We ran r²SCAN on Zr3Rh2PtSn3 (P-62m, no. 189) and found that its net moment is 0.0 μB per atom.
When yttrium hafnate (Cc, no. 9) (species: Ti) is calculated with r²SCAN, the energy given off on taking up solid Ti is 0.18 eV per Ti atom and the mass that the first step takes up as Ti is 14.8 %.
We ran PBE on CsSrBr3 (Cmcm) and found that its energy of formation is -2.0 eV per atom.
We ran r2SCAN+rVV10 on Ba2OTe (P4/nmm) and found that its calculated band gap is 2.1 eV. Experiment gives Ba2OTe (P4/nmm) a band gap of 2.93 eV (single crystal, optical absorption edge).
When ThNiSn (F-43m, no. 216) is calculated with PBE, the density is 9.52 g/cm³ and the cohesive energy is 5.43 eV/atom.
When YSc2Si2 (P4/mbm, no. 127) is calculated with r²SCAN, the density is 3.74 g/cm³, the energy above competing phases is 172 meV/atom, the cohesive energy is 4.97 eV/atom and the states at Fermi level is 0.78 per eV per atom.
We ran PBE on BaAl2Se4 (P4/nbm, no. 125) and found that its energy of formation is -1.3 eV per atom.
We ran r2SCAN+rVV10 on Na2Fe2Cl9 (P-1, no. 2) and found that its net moment is 0.0 μB per atom.
We ran r²SCAN on YFe4Zn8 (I4/mmm) and found that its density is 7.30 g/cm³, its energy above competing phases is 112 meV/atom, its cohesive energy is 2.75 eV/atom and its states at Fermi level is 0.59 per eV per atom.
When SrCaCu2O4 (P4/mmm, no. 123) is calculated with r²SCAN, the density is 5.35 g/cm³, the energy above competing phases is 8 meV/atom and the cohesive energy is 4.85 eV/atom.
We ran r²SCAN on NdZn2Al2 (I4/mmm) (remark: 4f moments left out) and found that its net moment is 0.0 μB per atom.
When AgPaSe3 (R3c, no. 161) is calculated with r2SCAN+rVV10, the calculated least direct gap is 0.85 eV.
When AgGaGeSe4 (I-4, no. 82) is calculated with r2SCANh, the net moment is 0.0 μB per atom.
When BaCe2YbO6 (R3) is calculated with r²SCAN, the net moment is 0.0 μB per atom.
We ran r2SCANh on TlYSe2 (R-3m, no. 166) and found that its volume is 29 Å³ per atom.
When strontium metasilicate (Pna21, no. 33) is calculated with DD-r2SCANH with spin-orbit coupling, the calculated band gap is 8.6 eV.
When CsMnFeTe3 (C2221, no. 20) is calculated with HSE06, the calculated band gap is 1.1 eV.
We ran r²SCAN on PtPb2 (Fm-3m, no. 225) and found that its net moment is 0.0 μB per atom.
We ran r²SCAN on Gd(OH)3 (P63/m) and found that its calculated band gap is 4.3 eV.
We ran r²SCAN on Li2Mn3CuP3 (Pmmn, no. 59) and found that its energy of formation is -0.6 eV per atom.
When MgIrAl (Pnma, no. 62) is calculated with r²SCAN, the energy of formation is -0.6 eV per atom.
When KCoO2 (I-42d) is calculated with HSE06, the largest atomic moment is 2.84 μB and the magnetisation is 0.00 T.
We ran r²SCAN on RbPb2Ta3O10 (Amm2) and found that its volume is 15 Å³ per atom.
When silver sesquioxide (Fdd2, no. 43) (NSP calculation) is calculated with PBE, the density is 6.61 g/cm³ and the cohesive energy is 2.86 eV/atom. Experiment gives Ag2O3 (Fdd2) a density of 7.084 g/cm³.